DFT results

With HSE06+D3, we obtain for ZnIn2S4 in R3m a theoretical E_g (direct) of 1.24 eV, a density of 4.55 g/cm3 and a decomposition energy ΔE_d (compound minus competing phases) of 86 meV atom⁻¹. When ZnIn2S4 (hexagonal, P63mc) is measured, the band gap is 2.5 eV (powder, 300 K, UV-Vis diffuse reflectance). When ZnIn2S4 (layered hexagonal) is measured, the density is 4.38 g/cm³.
With HSE, we obtain for CaCd3O4 in Pm-3m a theoretical E_g (direct) of 2.49 eV.
Calculations on sanmartinite (zinc tungstate) with r²SCAN yield a theoretical E_g (direct) of 3.34 eV.
With HSE06+D3, we obtain for MgCdS2 in I-42d a theoretical E_g (direct) of 3.37 eV and a density of 3.61 g/cm3.
Calculations on La3In3SnTe7 in R3 with HSE yield a theoretical E_g (direct) of 1.35 eV and a theoretical SOC-corrected band gap of 1.19 eV.
With HSE, we obtain for TlAu3Se2 in P-3m1 a theoretical E_g (direct) of 1.66 eV.
With HSE, we obtain for β-zirconium diiodide a theoretical E_g (direct) of 0.72 eV. Experimentally, it has a band gap of 0.1 eV (β (WTe2 type), approximate, electrical).
With HSE, we obtain for ZrPI in R-3m a theoretical E_g (direct) of 1.06 eV.
With HSE, we obtain for Na2(NO2)(NO3) in P1 a theoretical E_g (direct) of 4.70 eV.
With HSE, we obtain for tin(II) bromide iodide in Pnma a theoretical E_g (direct) of 3.07 eV.
Calculations on Na2Si2O5 in Cc with HSE yield a theoretical E_g (direct) of 6.09 eV.
With HSE, we obtain for La4Ge3S12 in R3c a theoretical E_g (direct) of 3.06 eV.
With r2SCAN+rVV10, we obtain for CaMg2I3Br3 in P31m a theoretical E_g (direct) of 4.12 eV.
With HSE, we obtain for ThCdAsN in P4/nmm a theoretical E_g (direct) of 1.44 eV, a density of 8.81 g/cm3 and a decomposition energy ΔE_d (compound minus competing phases) of -69 meV atom⁻¹.
Calculations on Tl3AgTe2 in P21/c with HSE yield a theoretical E_g (direct) of 1.13 eV.
Calculations on LiYbBi in Pnma with HSE yield a theoretical E_g (direct) of 0.40 eV.
Calculations on SnOF2 in Imma with HSE yield a theoretical E_g (direct) of 3.64 eV.
With HSE, we obtain for RbAsTe2 in R-3m a theoretical E_g (direct) of 1.51 eV.
With HSE, we obtain for Li2SnO2 in C2/c a theoretical E_g (direct) of 2.27 eV.
Calculations on LaOBr in P4/nmm with HSE yield a theoretical E_g (direct) of 5.23 eV. In the lab, it shows an optical gap of 5.35 eV (powder, diffuse reflectance edge).
Calculations on Mg2SnGeP4 in I-4 with HSE yield a theoretical E_g (direct) of 2.27 eV.
With r²SCAN, we obtain for BeSi2As2 in I41/amd a theoretical E_g (direct) of 0.76 eV.
Calculations on NaTaWO6 in R3 with HSE yield a theoretical E_g (direct) of 3.55 eV.
Calculations on bismuth monochloride in C2/m with HSE yield a theoretical E_g (direct) of 1.10 eV.
With HSE, we obtain for NaCl-type lanthanum phosphide a theoretical E_g (direct) of 0.50 eV, a density of 5.09 g/cm3 and a decomposition energy ΔE_d (compound minus competing phases) of -221 meV atom⁻¹. When it is measured, the density is 5.22 g/cm³.
Calculations on K2ZnSb4 in I-42d with HSE yield a theoretical E_g (direct) of 1.19 eV.
With HSE, we obtain for SnGeF4 in C2 a theoretical E_g (direct) of 4.64 eV.
Calculations on K3CuAu2As2 in C2/m with HSE yield a theoretical E_g (direct) of 1.41 eV.
With r2SCAN+rVV10, we obtain for SbAsO3 in Pbca a theoretical E_g (direct) of 2.80 eV and a theoretical SOC-corrected band gap of 2.79 eV.
Calculations on MgAl2Te4 in R-3m with HSE yield a theoretical E_g (direct) of 1.36 eV.
Calculations on Li2BeCl4 in I-42m with r²SCAN yield a theoretical E_g (direct) of 7.03 eV.
With r2SCAN+U, we obtain for lithium aluminum molybdate in R-3 a theoretical E_g (direct) of 4.71 eV.